Computed values

Na2Be4(B2O5)(BO3)2 (space group P1)
functional: GGA-PBEsol
formation energy: -2.5 eV per atom

Al20 La1 V2 (space group Fd-3m, no. 227)
functional: revTPSS
formation energy: -0.2 eV per atom

WOF4 (tungsten oxytetrafluoride) (space group P-1, no. 2)
functional: revPBE
remark: it relaxed far from the starting structure
formation energy: -2.6 eV per atom
observed: WOF4 (C2/m): formation enthalpy = -1407 kJ/mol (298 K)

CuSiO3·H2O dioptase
functional: r²SCAN+U
formation energy: -1.8 eV per atom
observed: formation enthalpy = -324.8 kcal/mol for CuSiO3(H2O) (dioptase)

B11 TiAu
functional: revPBE+D3
formation energy: -0.5 eV per atom

B2 Ce1 Co3 (space group P6/mmm, no. 191)
functional: r²SCANh
formation energy: -0.3 eV per atom

karrooite (MgTi2O5) (space group Cmcm)
functional: GGA-PBE
formation energy: -3.0 eV per atom
observed: formation enthalpy = -2509 kJ/mol (298 K, NIST-JANAF thermochemical tables)

defect chalcopyrite zinc indium telluride
functional: optB86b-vdW
formation energy: -0.3 eV per atom

Cd1 Eu1 Ge1 S4 (space group Ama2, no. 40)
functional: r²SCAN+D4
formation energy: -1.2 eV per atom

Cs2ZnGe3Te8 (space group P212121)
functional: LAK
formation energy: -0.5 eV per atom

orthorhombic iridium monosilicide
functional: HSEsol
formation energy: -0.9 eV per atom
observed: formation enthalpy = -127.6 kJ/mol (powder, high-temperature mixing calorimetry)

TbB2 (space group P6/mmm)
functional: r²SCANh
formation energy: -0.6 eV per atom

CaZn2P2 (space group P-3m1)
functional: r²SCAN+D4
formation energy: -0.8 eV per atom

Zn2PN3 (space group Cmc21)
functional: HSEsol
formation energy: -0.6 eV per atom

long-period superstructure epsilon-Cu3Sn
functional: r²SCAN+D3
formation energy: 0.0 eV per atom
observed: Cu3Sn (phase not stated): formation enthalpy = -8 kcal/mol (298 K)

6H-B phase of Ba3NiSb2O9
functional: BLYP
formation energy: -2.0 eV per atom

TlBiTe2 (thallium bismuth telluride) (space group R-3m, no. 166)
functional: revPBE+D3
formation energy: -0.3 eV per atom

Hg2SO4 (mercurous sulfate) (space group P2/c, no. 13)
functional: RPBE
formation energy: -0.8 eV per atom
observed: formation enthalpy = -740 kJ/mol (298.15 K, CODATA evaluation of measurements)

Ag5SbS4 (space group Cmc21)
functional: r²SCAN-L
formation energy: -0.2 eV per atom

rock-salt BaTe (space group Fm-3m)
functional: vdW-DF2
formation energy: -1.9 eV per atom
observed: formation enthalpy = -64.4 kcal/mol (298 K)

GaSb (gallium antimonide)
functional: optB88-vdW
formation energy: -0.2 eV per atom
observed: formation enthalpy = -44 kJ/mol (zincblende, 298 K)

1T-titanium disulfide (space group P-3m1, no. 164)
functional: rev-vdW-DF2
formation energy: -1.4 eV per atom
observed: formation enthalpy = -407.1 kJ/mol (A (low-temperature solid), 298 K)

Ba1 Cu1 F1 Se1 (space group P4/nmm, no. 129)
functional: r²SCAN+rVV10
formation energy: -2.3 eV per atom

La1 Ni1 (space group Cmcm, no. 63)
functional: r²SCAN+D4
formation energy: -0.2 eV per atom
observed: formation enthalpy = -49.6 kJ/mol (CrB type)

scheelite-type strontium molybdate
functional: rVV10
formation energy: -2.8 eV per atom
observed: formation enthalpy = -370.3 kcal/mol, or -2.676 eV/atom (298 K)

romarchite (tin monoxide)
functional: BLYP
remark: it relaxed far from the starting structure
formation energy: -1.3 eV per atom
observed: formation enthalpy = -285.8 kJ/mol, or -1.481 eV/atom (298 K, Barin thermochemical tables)

AgSbO3 (space group Fd-3m)
functional: vdW-DF3-opt2
formation energy: -1.1 eV per atom

RbCu2VS4 (space group Ama2)
functional: r²SCAN
formation energy: -1.0 eV per atom

pyrite-type osmium disulfide (space group Pa-3, no. 205)
functional: r²SCAN+rVV10, corrected for spin-orbit coupling
formation energy: -0.5 eV per atom
observed: formation enthalpy = -35 kcal/mol (298 K)

half-Heusler HfNiSn (space group F-43m)
functional: RPBE
formation energy: -0.6 eV per atom

cubic Laves phase lanthanum dialuminide (space group Fd-3m, no. 227)
functional: r²SCAN+D3
formation energy: -0.5 eV per atom
observed: formation enthalpy = -36 kcal/mol (298 K)

Cu3Au-type CrPt3
functional: rVV10
formation energy: -0.2 eV per atom